Simulation summary

As measured, BaZr0.5Ti0.5O3 (alloy, Pm-3m) has a band gap of 3.3 eV (diffuse reflectance). Calculations on ordered BaZr0.5Ti0.5O3 (P4mm) with GGA-PBEsol yield a theoretical widest gap near the Fermi level of 2.392 eV and a theoretical gap between filled and empty levels of 2.392 eV.